Simulation summary

Q: What does PBE+D3 give for Rb2SnBrCl5 [#107] (remark: doubtful: it includes the strain energy of another functional's geometry)?
A: The Rb2SnCl6–Rb2SnBr6 mixing energy (Fm-3m endmembers as reference) is 3.181 meV/atom.

Q: What does revTPSS give for the (010) surface of Sc2InY2N5 [Immm] (9.3 Å film) (remark: doubtful: it includes the strain energy of another functional's geometry)?
A: The surface formation energy is 1.07 J/m^2.

Q: What does PET-OMat-S+D3(BJ) (machine-learned potential) give for Sn3SSe5 [#157]?
A: The ΔH_f is -0.41 eV atom⁻¹.

Task: estimate the DFT-LDA result for a thin film exposing the (001) face of WMo2 (~13 Å slab cut parallel to the {110} planes of the cubic parent structure).
Answer: near-Fermi-level density of states (DOS, window half-width ≈ 0.2 eV) 0.753 states/eV per atom

Q: What does GGA-PBE give for a (11-20)-oriented surface of NiTeSe [#156] (slab thickness = 5.6 Å)?
A: The E_vac − E_F is 4.86 eV.

Q: What does PET-OMat-S (machine-learned potential) give for a (11-20)-oriented surface of Li3AgPCl [#160] (slab thickness = 3.5 Å)?
A: The surface formation energy is 0.40 J/m^2.

Q: What does GGA-PBE give for MgZnO2 [#65]?
A: The cell parameter a is 7.881 Å, the unit cell dimension b is 7.887 Å and the lattice constant c is 3.302 Å.

Task: estimate the PBE+D3(BJ) result for a (11-20)-oriented surface of In4As3Sb [#156] (slab thickness = 4.4 Å) (remark: doubtful: it includes the strain energy of another functional's geometry).
Answer: surface formation energy 0.50 J/m^2

Task: estimate the PBE0@PBE result for a (10-10)-oriented surface of Mg4PBr5 [#189] (slab thickness = 6.8 Å).
Answer: electron affinity (EA) 2.58 eV

Q: What does HSE06@PBE give for lanthanum oxyselenide [#164]?
A: The calculated largest E_g near the Fermi energy is 3.504 eV and the calculated ε(lowest unoccupied) − ε(highest occupied) is 3.504 eV.

Task: estimate the r2SCAN+rVV10 result for an isolated sheet of GeSb2SeTe3 [#160] (layer number N = 1) (remark: doubtful).
Answer: VBM depth below vacuum 4.67 eV

Q: What does GLLB-SC give for GaBP2 [#156]?
A: The calculated min. direct gap is 1.434 eV.

Q: What does RPBE give for an isolated sheet of Hf3S2Se2Te2?
A: The near-Fermi-level density of states (DOS, window half-width ≈ 0.4 eV) is 0.143 states/eV per atom.

Task: estimate the GGA-PBEsol result for the Ti_Sr (q = 0) defect in Sr2HfTiO6 [#87] (calculated in a cell of 30 atoms) (remark: doubtful: the moment doesn't fit the electron count, so bands are partly filled on this k-mesh).
Answer: net spin magnetisation per cell 1.881 μ_B and maximum site-projected spin moment 0.904 μ_B

Q: What does GGA-PBEsol give for SnGe3 [#42]?
A: The B_0 is 54 GPa.

Task: estimate the HSE06@PBE result for a (0001)-oriented surface of quartz (silica) [#154] (slab thickness = 9.2 Å).
Answer: calculated min. direct gap 5.538 eV
In experiments on bulk SiO2 (P42/mnm), the optical gap is 8.75 eV (single crystal, 290 K, optical absorption threshold).